Computed values

crystal & symmetry & experiment & functional & mean atomic volume [Å³ per atom] \\
\hline
PrAg2Si2 & I4/mmm, No. 139 & volume 19.15 Å³/atom (diffraction) & CHGNet 0.3.0 (machine-learned potential) & 19.7 \\
ordered W0.6Mo0.4 & Fmmm, No. 69 & - & GGA-PBE & 16.0 \\
cubic CsPbBr3 & Pm-3m & volume 40.45 Å³/atom (diffraction) & GGA-PBEsol & 40.6 \\
ZrGeSi & Fdd2, No. 43 & - & GGA-PBE & 17.5 \\
spinel cadmium indium oxide & Fd-3m, No. 227 & volume 13.75 Å³/atom (diffraction) & LDA & 13.7 \\
CsRb2Sn3Br9 & P-3m1, No. 164 & - & GGA-PBE & 40.6 \\
YScInN3 & Imm2 & - & PET-MAD-S 1.6 (machine-learned potential) & 12.9 \\
PbFCl-type BaFI & - & volume 28.74 Å³/atom (diffraction) & PET-MAD-S 1.6 (machine-learned potential) & 29.2 \\
InGa2AlO6 & R3 & - & SevenNet-0 (machine-learned potential) & 10.4 \\
GeSiN2O & Cc, No. 9 & - & SevenNet-0 (machine-learned potential) & 13.2 \\
AlB3P4 & P-43m, No. 215 & - & GGA-PBEsol & 13.7 \\
MnFePdNi & P4mm & - & GGA-PBEsol & 12.6 \\
laurionite-type HPbOBr & - & - & r²SCAN & 19.2 \\
TiVC2 & R-3m & - & GGA-PBE & 9.5 \\
Pb4Te3S & Pm-3m & - & GGA-PBEsol & 32.2 \\
CsCl-type CaCd & - & - & r²SCAN & 27.9 \\
NiHg2CdPb2 & R-3m, No. 166 & - & GGA-PBEsol & 24.1 \\
Ti3Pt3Ge2Si & P3m1, No. 156 & - & GGA-PBE & 17.6 \\
AlBP2 & P3m1, No. 156 & - & GGA-PBE & 16.1 \\
cubic trisilver phosphate & - & volume 13.68 Å³/atom (diffraction) & MACE-MPA-0 (machine-learned potential) & 14.4 \\
FeCo2Pt & Pmmm & - & MACE-MPA-0 (machine-learned potential) & 12.6 \\
hafnium germanate (HfGeO4) & P2/c, No. 13 & HfGeO4 (I41/a): volume 10.34 Å³/atom (diffraction) & PBE+U & 12.6 \\
anti-CdI2-type Ti2O & P-3m1 & - & MACE-MPA-0 (machine-learned potential) & 12.2 \\
ordered In0.25Ga0.25Al0.5P0.75As0.25 & Pmm2, No. 25 & - & GFN1-xTB (tight binding) & 22.7 \\
ordered SrHf0.5Zr0.5O3 & I4/m, No. 87 & - & GGA-PBEsol & 13.6 \\
HfCl4 & P2/c & volume 27.35 Å³/atom (diffraction) & PET-OMat-S+D3(BJ) (machine-learned potential) & 27.4 \\
stannic selenide (SnSe2) & Fdd2, No. 43 & SnSe2 (P-3m1): volume 25.73 Å³/atom (diffraction) & LDA & 28.6 \\
CoFe2O4 & Fd-3m & - & rigid-ion Morse (force field) & 10.3 \\
cupric selenide (CuSe) & P63/mmc, No. 194 & - & GGA-PBE & 17.3 \\
LiH & Fm-3m & volume 8.16 Å³/atom (diffraction) & GGA-PBEsol & 7.8 \\
LaS & Immm & LaS (Fm-3m): volume 25.08 Å³/atom (diffraction) & GGA-PBE & 25.6 \\
SnMoS4 & Cm, No. 8 & - & PBE+D3(BJ) & 19.5 \\